Computed values

r2SCAN+rVV10 run on tetragonal Ag2CsPS4 [#121] finished: volume per atom = 23.9 Å³/atom
DFT (r2SCAN) run on TiV2B2C [Cmmm] finished: volume per atom = 9.4 Å³/atom
DFT-PBE run on rhombohedral BiPd [#166] finished: volume per atom = 24.7 Å³/atom; vs experiment: BiPd (P63/mmc): volume = 22.04 Å³/atom (diffraction)
DFT-PBE run on B1 ScS finished: volume per atom = 17.8 Å³/atom; vs experiment: volume = 17.23 Å³/atom (diffraction)
r2SCAN+U run on monoclinic Li7Co3O10 [#12] finished: volume per atom = 8.0 Å³/atom
DFT (r2SCAN) run on orthorhombic MoP6 [#65] finished: volume per atom = 17.1 Å³/atom
DFT (r2SCAN) run on tetragonal MnSrAsF [#129] finished: volume per atom = 19.4 Å³/atom
r2SCAN+U+rVV10 run on Tl3Ni2MnCl9 [Cmmm] finished: volume per atom = 23.0 Å³/atom
r2SCAN+U run on orthorhombic VNiF4 [#65] finished: volume per atom = 11.8 Å³/atom
DFT (r2SCAN) run on orthorhombic NpCa3Si4 [#25] finished: volume per atom = 23.4 Å³/atom
DFT-PBE run on CsMnF4 [I4/mcm] finished: volume per atom = 21.3 Å³/atom; vs experiment: CsMnF4 (P4/nmm): volume = 16.66 Å³/atom (diffraction)
DFT (r2SCAN) run on orthorhombic Li2BO2F [#26] finished: volume per atom = 9.5 Å³/atom
r2SCAN+rVV10 run on monoclinic CoCs2O2 [#12] finished: volume per atom = 28.2 Å³/atom
r2SCAN+rVV10 run on hexagonal NpOF2 [#186] finished: volume per atom = 11.9 Å³/atom
DFT (r2SCAN) run on tetragonal Mn3Ba2Li3As5 [#119] finished: volume per atom = 22.0 Å³/atom
DFT (r2SCAN) run on cubic PbPd2Gd [#225] finished: volume per atom = 20.4 Å³/atom